Simulation summary

LDA run on GeO2 [P21/c] finished: mean atomic volume = 13.7 Å3/atom; vs observed: GeO2 (P42/mnm): volume 9.20 Å³/atom (diffraction)
PBEsol run on CuNiSb [F-43m] finished: mean atomic volume = 15.8 Å3/atom
HSE06 run on BiCuOS [P4/nmm] finished: mean atomic volume = 16.0 Å3/atom
r2SCAN run on Al3PN2 [P3m1] finished: mean atomic volume = 13.3 Å3/atom
rVV10 run on NO2 [Im-3], 4 GPa finished: mean atomic volume = 10.9 Å3/atom; vs observed: NO2 (Im-3) at ambient pressure: volume 12.94 Å³/atom (100 K, diffraction)
vdW-DF-cx run on BaCaMg2In2 [P-3m1] finished: mean atomic volume = 30.5 Å3/atom
MACE-MPA-0 (machine-learned potential) run on NaYOsH6 [F-43m], at 12 GPa finished: mean atomic volume = 8.7 Å3/atom
r²SCAN+SOC run on La2SnSe [P4/mmm] finished: mean atomic volume = 32.4 Å3/atom
r2SCAN run on Be2SbN3 [Cmc2_1], 10 GPa finished: mean atomic volume = 9.2 Å3/atom
PBEsol run on Rb2KIrBr6 [Fm-3m] finished: mean atomic volume = 33.3 Å3/atom
r2SCAN run on Pb5Se4Te [R3m] finished: mean atomic volume = 39.6 Å3/atom
r2SCAN run on AgAlS2 [P3m1] finished: mean atomic volume = 18.3 Å3/atom; vs observed: volume 18.14 Å³/atom (diffraction)